DFT results

2H-Si0.5Ge0.5, +1.2% strain applied along the [11-20] axis
functional: DFT-PBEsol
remark: without LO-TO splitting
highest-frequency Γ mode without LO–TO splitting: 405 1/cm
measured: Si0.5Ge0.5 (diamond-type random alloy, Fd-3m): highest zone-centre phonon = 490 cm⁻¹ (film, 300 K, Raman scattering)

MoGeSi (I4mm, #107), (001) plane strained biaxially by +1%
functional: DFT-PBEsol
volume per atom: 14 Å³/atom